Calculated properties

Task: estimate the SevenNet-l3i5 (machine-learned potential) result for a neutral Rh interstitial in Zr2TiRh3 (Immm) (36-atom cell, from the pure elements).
Answer: formation energy E_f 1.46 eV

Task: estimate the HSE06+D3(BJ) result for AuN2Se (P-1).
Answer: ΔEf 0.04 eV atom⁻¹

Task: estimate the r²SCAN+SOC result for a vanadium-for-Ta substitution in TaW2Mo3 (P4/mmm, tetragonal) (1 out of 4) (remark: doubtful: it includes the strain energy of another functional's geometry).
Answer: substitution energy 0.32 eV

Q: What does DFT-HSE06 give for Sc3Ir2Co (P-3m1, trigonal)?
A: The computed electronic band gap is 0.00 eV.

Task: estimate the DFT-r2SCAN result for Ag7Au2Cu (Pm, monoclinic).
Answer: ΔEf -0.01 eV atom⁻¹

Task: estimate the r²SCAN+D3(BJ) result for V2MoSi (110) (Ama2, orthorhombic) (thickness t = 3.8 Å).
Answer: work function 4.09 eV

Q: What does DFT-r2SCAN give for a Cu-for-Pt substitution (Cu_Pt) in BaSrPt (F-43m, cubic) (1 out of 8)?
A: The a-axis length is 7.554 angstrom, the average distance from the dopant site to its 8 nearest neighbors is 3.332 angstrom and the change in average atomic volume is 0.931 %.

Task: estimate the r²SCAN+rVV10 result for SrScCuTe3 (110) (Cmcm, orthorhombic) (thickness t = 4.0 Å).
Answer: γ_surf 0.69 J/m2

Q: What does r²SCAN+rVV10 give for a Cl-for-S substitution (Cl_S) (site 1 of 3) in HfSnS3Se (P-1, triclinic) (1 out of 12)?
A: The substitution energy is -0.11 eV.

Q: What does DFT-PBEsol give for Sb substituting for Sn (next to 1 Ge and 3 Sn) in Sn2GeSi (P63mc) (1 in 16)?
A: The N(E) within ~0.4 eV of EF is 0.282 states/eV per atom.

Q: What does PET-OMAD-S (machine-learned potential) give for ordered AgAlS0.5Te1.5 (C2, monoclinic)?
A: The shear modulus (VRH average) is 17.31 GPa, the VRH Young's modulus is 46.51 GPa, the maximum zone-centre phonon frequency ω_max of the modelled cell is 390.4 1/cm, the Hill-averaged Poisson ratio is 0.343, the vL (polycrystal) is 3.736 km/s and the polycrystalline transverse sound velocity is 1.825 km/s.

Task: estimate the r²SCAN+D3(BJ) result for Mg6InGa5 (010) (C2/m, monoclinic) (thickness t = 6.4 Å).
Answer: work function 3.84 eV

Q: What does DFT-HSE06 give for Pt substituting for Ni in CoNi2Cu3Al6 (Cmmm) (1 in 4)?
A: The N(E) within ~0.4 eV of EF is 0.190 states/eV per atom and the spin polarization around the Fermi energy is -12.72 %.

Q: What does MACE-MPA-0 (machine-learned potential) give for MgFe6Ge4 (10-11) (R-3m, rhombohedral) (thickness t = 8.4 Å)?
A: The γ_surf is 1.35 J/m2.

Q: What does DFT-r2SCAN give for Ga3N2P (100) (C2, monoclinic) (thickness t = 15.2 Å)?
A: The EA is 4.30 eV.

Task: estimate the r²SCAN+D3(BJ) result for a neutral Al vacancy (site 2 of 5) in Al5As2Sb3 (Cm) (70-atom cell, from the pure elements) (remark: doubtful: it includes the strain energy of another functional's geometry).
Answer: formation energy E_f 3.96 eV

Q: What does r²SCAN+rVV10 give for Ca4ZnO5 (I4)?
A: The computed electronic band gap is 3.89 eV.

Q: What does r²SCAN+SOC give for WSi2C3 (Imm2, orthorhombic)?
A: The N(E) within ~0.2 eV of EF is 0.363 states/eV per atom.

Q: What does DFT-PBEsol give for PbGe3STe3 (Cm, monoclinic)?
A: The cell volume per atom is 26.1 Å³/atom.

Q: What does DFT-HSE06 give for wurtz-stannite Cu2FeSiS4?
A: The computed largest energy gap near the Fermi level is 2.132 eV, the computed gap between the highest occupied and lowest unoccupied levels is 2.132 eV and the maximum local spin moment is 3.483 Bohr magnetons.
When it is measured, the ordered moment is 2.9 μB (for Fe, 2 K, neutron powder diffraction).

Q: What does SevenNet-0 (machine-learned potential) give for Mo3Ge2Si4 (I4/mmm)?
A: The ΔEf is -0.42 eV atom⁻¹.

Q: What does DFT-HSE06 give for MoRh2Al (P4/mmm, tetragonal)?
A: The N(E) within ~0.2 eV of EF is 0.228 states/eV per atom and the Fermi-surface average of vF is 8.047 10⁵ m/s.

Task: estimate the rev-vdW-DF2 result for Ge substituting for C (next to 3 Nb and 3 V) in TaNb4VC3 (P3m1) (1 in 12).
Answer: N(E) within ~0.4 eV of EF 0.600 states/eV per atom

Task: estimate the DFT-r2SCAN result for a Te-for-I substitution (Te_I) in a sheet of CdI2 (1 out of 24).
Answer: work function 6.23 eV